Calculated properties

When rhombohedral strontium titanate (R3m, no. 160) is calculated with DFT-PBE, the volume is 12 Å³ per atom. As measured, SrTiO3 (Pm-3m) has a volume of 11.85 Å³/atom (diffraction). We ran rev-vdW-DF2 on tetragonal CZTSe (P4mm, no. 99) and found that its volume is 23 Å³ per atom. In the lab, Cu2ZnSnSe4 (I-42m) shows a volume of 22.93 Å³/atom (diffraction). We ran DFT-r2SCAN on cubic MnZn (Pm$\bar{3}$m, no. 221) (remark: not the ground state; doubtful) and found that its volume is 14 Å³ per atom. When it is measured, the volume is 14.47 Å³/atom (diffraction). When Co3NiSi8 (R-3m) (-2% biaxial strain in the (0001) plane) is calculated with DFT-PBEsol, the volume is 12 Å³ per atom. When K3CuO2 (Pn-3m) (at 4 GPa) is calculated with PET-OMat-S (machine-learned potential), the volume is 18 Å³ per atom. We ran DFT-r2SCAN on cubic cesium silver indium chloride and found that its volume is 29 Å³ per atom. Experimentally, it has a volume of 28.68 Å³/atom (213 K, diffraction). We ran DFT-PBE on ZrSi3O8 (P2/m) and found that its volume is 9 Å³ per atom. When trigonal GaAl$_2$As$_3$ (P3m1, no. 156) (-1.2% isotropic strain within the (0001) plane) is calculated with DFT-PBEsol, the volume is 23 Å³ per atom. When rhombohedral Ag$_2$SeP (R$\bar{3}$m, no. 166) is calculated with PET-OMat-S (machine-learned potential), the volume is 19 Å³ per atom. When Sc3CoBC3 (Cm) (+1.5% uniaxial strain along [100]) is calculated with DFT (LDA), the volume is 11 Å³ per atom. We ran PET-OMat-S (machine-learned potential) on rhombohedral HfAgTeSe (R3m, no. 160) (under an applied pressure of 8 GPa) and found that its volume is 21 Å³ per atom. We ran PET-OMAD-S (machine-learned potential) on rhombohedral Li$_2$BiSbO$_6$ (R3, no. 146) (+0.8% isotropic strain within the (0001) plane) and found that its volume is 12 Å³ per atom. When orthorhombic ZrTi$_2$VSi$_4$ (Pmm2, no. 25) (under an applied pressure of 4 GPa) is calculated with PET-MAD-S 1.6 (machine-learned potential), the volume is 15 Å³ per atom. When rutile-type beryllium fluoride (P4$_2$/mnm, no. 136) is calculated with DFT-PBEsol, the volume is 8 Å³ per atom. Measurements on BeF2 (P6222) find a volume of 12.43 Å³/atom (diffraction). We ran DFT-PBE on monoclinic SnSiO$_4$ (C2, no. 5) and found that its volume is 18 Å³ per atom. When orthorhombic Ti$_3$Hf$_2$Zr$_3$Si$_8$ (Pmm2, no. 25) is calculated with PET-OMat-S (machine-learned potential), the volume is 17 Å³ per atom. We ran DFT-PBE on gamma-copper(I) bromide and found that its volume is 23 Å³ per atom. As measured, CuBr (F-43m) has a volume of 23.03 Å³/atom (diffraction). When HfZrO4 (I41/a) (-2.4% uniaxial strain along [001]) is calculated with DFT-PBEsol, the volume is 11 Å³ per atom. When hexagonal YCo$_6$Ge$_6$ (P6/mmm, no. 191) is calculated with DFT-PBEsol, the volume is 13 Å³ per atom. When ZrAl (P4/mmm) (+1.6% uniaxial strain along [001]) is calculated with revTPSS, the volume is 19 Å³ per atom. When paraelectric lithium niobate (under an applied pressure of 12 GPa) is calculated with PET-OMAD-S (machine-learned potential), the volume is 10 Å³ per atom. In experiments on LiNbO3 (R-3c) at ambient pressure, the volume is 10.29 Å³/atom (diffraction). We ran DFT-PBEsol on SnSi5N8 (R-3m) and found that its volume is 9 Å³ per atom. We ran DFT-PBE on tetragonal ZrOSe (P$\bar{4}$m2, no. 115) (remark: doubtful: it relaxed to a cell whose proportions differ from the given one's by over 8%) and found that its volume is 23 Å³ per atom. When hexagonal Sc$_2$ZnSnO$_6$ (P$\bar{6}$m2, no. 187) (under an applied pressure of 4 GPa) is calculated with rigid-ion Morse (force field), the volume is 12 Å³ per atom.